Ba3HfTi2O9 [Pmm2], +0.8% uniaxial strain along [010] by GGA-PBE => theoretical smallest direct gap 2.517 eV
ZrWSn2S8 [C2/m], +3.38% shear strain between [010] and [001] by r²SCAN => density of states within about 0.4 eV of the Fermi level 0.357 states/eV per atom, energy relative to the unstrained cell 1.496 meV/atom, shear stress 0.604 GPa
monoclinic CoGe, +2.4% equibiaxial strain in (001) by GGA-PBEsol => density of states within about 0.2 eV of the Fermi level 0.621 states/eV per atom, energy relative to the unstrained cell 14.17 meV/atom, mean in-plane stress, positive in tension 7.206 GPa
PtCu [C2/m], C2/m order by GGA-PBEsol => volume 13 Å³ per atom
CdSnSi$_2$O$_6$ [C2/c], -2.4% equibiaxial strain in (001) by GGA-PBEsol => hole mass (harmonic mean over directions) 1.192 m_e, energy relative to the unstrained cell 9.172 meV/atom, mean in-plane stress, positive in tension -4.644 GPa
LiMgPtSn [F-43m] by GGA-PBEsol => bulk modulus 98 GPa
Li$_6$AsO$_5$Cl [F-43m], (001) biaxial strain, ε$_∥$ = +2.25%, ε$_⊥$ = 0 by HSE06@PBE => theoretical smallest direct gap 5.481 eV
MnCo$_3$PbGa$_3$ [R3], -1% equibiaxial strain in (0001) by GGA-PBEsol => largest spin moment on one atom 2.995 μB, energy relative to the unstrained cell 1.310 meV/atom, mean in-plane stress, positive in tension -1.508 GPa
Ca$_2$TiSiO$_6$ [Fm-3m], +4.5% equibiaxial strain in (001) by r²SCAN+D3(BJ) => mean electron effective mass 1.22 electron masses
β-Si$_3$N$_4$ by rSCAN (remark: doubtful: it includes the strain energy of another functional's geometry) => formation energy -1.3 eV per atom [measured: formation enthalpy -828 kJ/mol (powder, 298.15 K, fluorine combustion calorimetry)]
TiMoN$_2$ [P-6m2], P-6m2 ordered phase, 12% dissimilar pairs by GGA-PBEsol => density of states within about 0.4 eV of the Fermi level 0.437 states/eV per atom
rhombohedral Sb, (0001) biaxial strain, ε$_∥$ = +2%, ε$_⊥$ = 0 by GGA-PBEsol (remark: without LO-TO splitting) => highest zone-center phonon frequency 135 cm⁻¹ [measured: unstrained Sb (R-3m): highest zone-centre phonon 150.8 cm⁻¹ (single crystal, 290 K, femtosecond pump-probe reflectivity)]